Compound; Symmetry; Case; experimental value; Theory; Remark; Result
monoclinic EuKO3Pd(1 0 0) surface; No. 12; 12.6 Å thick film; -; HSE; doubtful: it includes the strain energy of another functional's geometry; surface formation energy 0.62 J m⁻²
Fr2Na3I5; C2/m; Mg substituting for Na (6-fold site), 1 in 9; -; GGA-PBEsol; doubtful: the moment doesn't fit the electron count, so bands are partly filled on this k-mesh; "total spin magnetic moment of the cell 0.750 Bohr magnetons; maximum site-projected spin moment 0.370 Bohr magnetons"
monoclinic Al2GaMg2; No. 10; -; -; GGA-PBEsol; -; near-Fermi-level density of states (DOS, window half-width ≈ 0.2 eV) 0.393 states/eV per atom
hexagonal Nb3Se4; No. 176; arsenic-on-niobium substitution (As_Nb), 1/12 substitution; -; r2SCAN+D3(BJ); -; near-Fermi-level density of states (DOS, window half-width ≈ 0.4 eV) 0.410 states/eV per atom
tetragonal Au2Ca2La(1 0 1) surface; No. 127; 7.6 Å thick film; -; r²SCAN; -; workfunction 2.89 eV
ZrAgZn2; P4/mmm; Al substituting for Zn, 1 in 16; -; r²SCAN; -; "unit-cell parameter a 3.106 angstrom; unit-cell edge length c 7.022 angstrom; mean dopant–neighbour distance over the 13 closest atoms 2.935 angstrom; change in average atomic volume 0.280 %"
Pt3Ni; R-3m; (11-20) surface, 8.2 Å film; -; r²SCAN; -; "near-Fermi-level density of states (DOS, window half-width ≈ 0.2 eV) 0.900 states/eV per atom; DOS spin polarization near E_F -21.98 %; maximum site-projected spin moment 1.280 Bohr magnetons"
orthorhombic CPZr3; No. 63; -; -; GGA-PBEsol; -; E_form -1.16 eV per atom
Ca2N2S; C2/c; -; -; GGA-PBEsol; -; mean atomic volume 16.8 Å³ per atom
AuSb; R-3m; (11-20) surface, 4.1 Å film; -; HSE; doubtful: it includes the strain energy of another functional's geometry; surface formation energy 0.34 J m⁻²
La2Ni2Ga; C2/c; -; -; HSEsol; -; theoretical band-gap energy 0.00 eV
fluorite-type CoSi2; -; platinum-on-silicon substitution (Pt_Si), 1/16 substitution; -; r²SCAN; -; "unit-cell parameter a 5.346 angstrom; mean dopant–neighbour distance over the 4 closest atoms 2.364 angstrom; change in average atomic volume 1.793 %"
monoclinic GeHfN2O; No. 9; -; -; GGA-PBEsol; -; "lowest ω_opt(Γ) (< 0 if imaginary) 97.63 cm⁻¹; average electronic part of the relative permittivity 4.176; directionally averaged long-wavelength refractive index 2.044"
cubic AuCTi3; No. 221; silicon-on-carbon substitution (Si_C), 1/8 substitution; -; MS-B86bl; -; near-Fermi-level density of states (DOS, window half-width ≈ 0.4 eV) 0.705 states/eV per atom
Y5RuIr4; P4/mmm; -; -; GGA-PBEsol; -; E_form -0.64 eV per atom
TiNb5Mo6; Immm; (001) surface, 13.5 Å film; -; r²SCAN; -; "nearest-neighbor distance averaged over all atoms 2.729 angstrom; slab thickness between the outermost nuclei 11.26 angstrom; shortest interatomic distance d_min 2.684 angstrom"
orthorhombic BiO8Sc2W(0 1 0) surface; No. 65; 10.3 Å thick film; -; HSE; -; near-Fermi-level density of states (DOS, window half-width ≈ 0.2 eV) 0.097 states/eV per atom
TiMo2; P-3m1; (10-11) surface, 8.9 Å film; -; DFT-LDA; -; workfunction 4.14 eV
orthorhombic B2Ru(1 0 0) surface; No. 59; 7.1 Å thick film; -; r2SCAN+rVV10; -; near-Fermi-level density of states (DOS, window half-width ≈ 0.2 eV) 0.298 states/eV per atom
Hf4ZnC2Sb; P-6m2; Nb substituting for Hf (site 1 of 2), 1 in 16; -; SOGGA; -; substitutional energy 0.60 eV
orthorhombic Al7As4Sb3; No. 44; neutral vacancy on the aluminum sublattice (V_Al) (site 1 of 4), 28-atom supercell, elemental reference states; -; r²SCAN; -; E_form 3.90 eV
pyroxene-type BiGaO3; -; aluminum-on-gallium substitution (Al_Ga), dopant: Al, 12.5%; -; HSE; -; "theoretical largest gap near E_F 3.196 eV; theoretical energy separation between the highest filled and lowest empty states 3.196 eV"
tetragonal Al3GaY2Zn4; No. 115; mercury-on-gallium substitution (Hg_Ga), 1/4 substitution; -; HSE; -; substitutional energy 0.38 eV
orthorhombic O3VY(1 0 0) surface; No. 62; 5.6 Å thick film; bulk O3VY (orthorhombic perovskite, G-type spin and C-type orbital order, Pnma): band gap = 1.5 eV (single crystal, 10 K, reflectivity with Kramers-Kronig analysis); HSE; -; theoretical band-gap energy 2.45 eV
Zr7TaHg8; Fmmm; close pair; -; PET-OMat-S (machine-learned potential); -; energy of the pair relative to the two isolated defects -0.046 eV
hexagonal Ni3Pt; No. 194; -; -; WC; doubtful: it includes the strain energy of another functional's geometry; E_form -0.04 eV per atom
tetragonal Ge3Hf8Ni; No. 89; -; -; r²SCAN; doubtful; near-Fermi-level density of states (DOS, window half-width ≈ 0.4 eV) 0.741 states/eV per atom
Pd2Au5Ag; Pbam; Cd substituting for Au (site 1 of 3), 1 in 20; -; vdW-DF2; -; near-Fermi-level density of states (DOS, window half-width ≈ 0.4 eV) 0.345 states/eV per atom
tetragonal AlSb; No. 136; neutral helium interstitial (He_i), 32-site supercell, μ_Al at the Al-rich limit; -; r²SCAN; -; E_form 0.40 eV
hexagonal InNTi2; No. 194; calcium-on-indium substitution (Ca_In), 1/8 substitution; -; HSE; -; near-Fermi-level density of states (DOS, window half-width ≈ 0.4 eV) 0.419 states/eV per atom
orthorhombic Ge3O8Sn; No. 47; fluorine-on-oxygen substitution (F_O) (site 3 of 4), 1/32 substitution; -; HSE; -; "theoretical largest gap near E_F 2.682 eV; theoretical energy separation between the highest filled and lowest empty states 0.000 eV"
tetragonal AuCoSn4; No. 123; -; -; HSE; -; theoretical band-gap energy 0.00 eV